First-principles data

iron(II) diphosphate [P-1, No. 2] by r2SCAN+U -> calculated density 3.85 g/cm³, signed distance to the hull of all other phases (positive above) -16 meV/atom
indium mononitride [Pm-3n, No. 223], (110)-oriented surface by HSE06, as a correction to r2SCAN+rVV10 -> ionisation potential at the HSE06 level 5.66 eV, electron affinity χ calculated with HSE06 4.69 eV; vs measured: InN (P63mc): electron affinity = 5.7 eV
CsCl-type potassium iodide by r2SCAN+rVV10 -> volume per atom 38.1 Å^3/atom; vs measured: KI (Fm-3m): volume = 44.09 Å³/atom (diffraction)
Cs1 Ga1 O8 Se2 [P-3, No. 147], (0001)-oriented surface, against: Si by HSE06, as a correction to r2SCAN+rVV10 -> ionisation potential at the HSE06 level 6.86 eV, electron affinity χ calculated with HSE06 1.50 eV